ScPb2TaO6 (Amm2) by GGA-PBE → direction-averaged hole mass m_h (harmonic mean) 0.599 mₑ
ordered Sn0.25Si0.75O2 (C2) by SevenNet-0 (machine-learned potential) → G_Hill 24.57 GPa, modulus of elasticity (Hill average) 43.53 GPa, Hill-averaged Poisson ratio -0.114, longitudinal sound speed in the polycrystalline material 4.013 km/s, transverse wave speed c_T in a polycrystalline solid 2.979 km/s, Debye temperature from elastic constants 374.5 K
Au4Pb2P3Sb (Cm), +2% uniaxial strain along [100], other dimensions held by PET-MAD-S 1.6 (machine-learned potential) → E(ε) − E(0) 4.081 meV atom⁻¹, longitudinal stress in uniaxial tension (+) or compression (−) 2.723 GPa
GeSi2O6 (C222) by r²SCAN → computed minimum direct band gap 5.390 eV
Cs3Rb2Br2I3 (I4/mmm), +2.4% uniaxial strain along [001] by GGA-PBE → direction-averaged hole mass m_h (harmonic mean) 1.138 mₑ, E(ε) − E(0) 2.517 meV atom⁻¹, longitudinal stress in uniaxial tension (+) or compression (−) 0.639 GPa
Bi2O2Se (I4/mmm), +1.2% biaxial strain in the (110) plane by PET-OMAD-S (machine-learned potential) → E(ε) − E(0) 2.415 meV atom⁻¹, half-trace of the in-plane stress tensor (compression negative) 1.729 GPa
sodium lutetium titanium oxide (NaLuTi2O6) (Amm2) by WC → average electron effective mass 1.45 mₑ
Al4TeSe2S (P3m1) by PBE+D3(BJ) → mass density 3.520 g/cc, mean nearest-neighbour distance 2.472 Å, length of lattice vector a 3.771 Å, c lattice constant 16.30 Å, avg. NN distance at the Al site (4 neighbors) 2.498 Å
ordered ZnSn0.5Ge0.5N2 (Pc), +2% uniaxial strain along [100] by GGA-PBEsol → V/N 12 Å³ per atom
Ge2As2Te5 (P-3m1), -1.2% biaxial strain in the (0001) plane by HSE03 → computed energy band gap 0.5 eV
CuAu-ordered CuInSe2, +2% biaxial strain in the (001) plane by rSCAN → V/N 25 Å³ per atom; vs experiment: unstrained CuInSe2 (I-42d): volume = 24.24 Å³/atom (diffraction)
titanium germanide (TiGe2) (Cmcm) by r²SCAN (remark: doubtful) → density of states at the Fermi level 0.255 states/eV per atom
Fe2IrNi5 intermetallic (I4/mmm), at 8 GPa by PBE+rVV10L → mean density of states in a window of roughly ±0.2 eV centred on E_F 0.893 states/eV per atom, spin polarisation of the electronic states near the Fermi level -34.06 %, largest local spin magnetic moment μ_spin 2.831 μ_B
GaBP2 (P-4m2) by r²SCAN → formation energy -0.3 eV/atom
RuCo4Si10 (C2/m), +1.5% uniaxial strain along [010] by r²SCAN → mean density of states in a window of roughly ±0.4 eV centred on E_F 0.288 states/eV per atom, E(ε) − E(0) 1.910 meV atom⁻¹, longitudinal stress in uniaxial tension (+) or compression (−) 3.228 GPa
CuAu-ordered GaP0.5As0.5 by PET-OMAD-S (machine-learned potential) → V/N 21 Å³ per atom
ordered BaZr0.5Ti0.5O3 (Fm-3m), at 20 GPa by GGA-PBE → V/N 13 Å³ per atom
TiMn2 Laves phase, -1.5% biaxial strain in the (0001) plane by DFT-LDA → mean density of states in a window of roughly ±0.4 eV centred on E_F 1.296 states/eV per atom, E(ε) − E(0) 5.711 meV atom⁻¹, half-trace of the in-plane stress tensor (compression negative) -5.858 GPa
B2 NiAl (Pm-3m) by GGA-PBE → mean density of states in a window of roughly ±0.2 eV centred on E_F 0.426 states/eV per atom, mean magnitude of the group velocity on the Fermi surface 6.892 10⁵ m/s
ordered Nb0.5Ta0.5W (P4/mmm) by GGA-PBEsol (remark: without LO-TO splitting) → highest-frequency Γ mode without LO–TO splitting 243 cm-1
ordered Cd0.5Hg0.5Br2 (P-4m2), +0.75% biaxial strain in the (001) plane by PBE+D3(BJ) → E(ε) − E(0) 0.168 meV atom⁻¹, half-trace of the in-plane stress tensor (compression negative) 0.129 GPa
α-Ti (P63/mmc), -0.8% biaxial strain in the (0001) plane by EAM (force field) → lowest zone-center optical phonon frequency (negative if imaginary) 116.7 cm-1
Ni5AuSn2 (Amm2) by GGA-PBE → mean density of states in a window of roughly ±0.2 eV centred on E_F 0.598 states/eV per atom
Co4NiRuCu2 (P2/m) by GGA-PBEsol → V/N 11 Å³ per atom